First-principles data

Compound; Space group; Functional; Remark; Result; expt.
orthorhombic SmP3O9; C2221, No. 20; HSE06; 4f levels left out; calculated minimum vertical gap between the valence and conduction bands 7.53 eV; -
monoclinic ZrBr4; P2/c, No. 13; HSE06; -; "calculated minimum vertical gap between the valence and conduction bands 3.83 eV; calculated band gap in the presence of spin-orbit coupling 3.72 eV"; -
Sr2GaNbO6; Fm-3m; HSE06; -; "calculated minimum vertical gap between the valence and conduction bands 4.86 eV; calculated band gap in the presence of spin-orbit coupling 4.82 eV"; Sr2GaNbO6 (I4/m): band gap = 3.8 eV (powder, diffuse reflectance)
monoclinic HgNO2; P21/c, No. 14; HSE06; -; "calculated minimum vertical gap between the valence and conduction bands 3.32 eV; calculated band gap in the presence of spin-orbit coupling 3.22 eV; calculated minimum direct band gap with spin-orbit coupling 3.30 eV"; -